Computed values

Compound; Space group; System; Method; Result; experiment
MoTaS4; P1; -; rVV10; "density of states within about 0.4 eV of the Fermi level 0.512 states/eV per atom; highest zone-centre vibration of the computed cell 383.8 cm⁻¹"; -
AgCuZnGeTe4; I-4; -; PET-MAD-S 1.6 (machine-learned potential); volume 28.9 Å³/atom; -
In2Te5; C2/m; uniaxial strain ∥ [010]: +1.5%; rVV10; volume 35.7 Å³/atom; unstrained In2Te5 (C2/c): volume = 35.19 Å³/atom (diffraction)
VPd; Pmma; -; DFT (PBEsol); "density 9.578 g/cm³; mean distance to the nearest neighbour 2.644 Å; lattice constant a 4.324 Å; lattice constant b 2.650 Å; lattice constant c 4.763 Å; mean distance from the Pd site to its 12 nearest neighbours 2.686 Å"; -
Ba2HFCl2; P-4m2; -; vdW-DF2; "shear modulus (Hill average) 18.72 GPa; Young's modulus (Hill average) 48.44 GPa; elastic constant C11 66.71 GPa; elastic constant C12 22.16 GPa; elastic constant C13 29.89 GPa"; -
LaBa3O4; I4/mmm; -; MACE-MPA-0 (machine-learned potential); energy of formation -2.68 eV/atom; -
Ge3S2SeTe3; R3; with the lattice vectors of Hf3S2SeTe3; hybrid DFT (HSE06); calculated band gap 0.00 eV; -
ScCuTe2; I-42d; -; SCAN+rVV10; mean electron mass 1.37 m_e; -
BaGe2Te3; P-3m1; -; DFT (PBEsol); energy of formation -0.56 eV/atom; -
RhPdAs; F-43m; on the lattice of RhNiAs; DFT (PBEsol); "mean distance to the nearest neighbour 2.401 Å; mean distance from the Pd site to its 4 nearest neighbours 2.401 Å"; -
In2AuSbTe2; I-4m2; -; LAK; energy of formation -0.35 eV/atom; -
SiCO2Cl; C2/m; -; TPSSh; calculated smallest direct gap 2.385 eV; -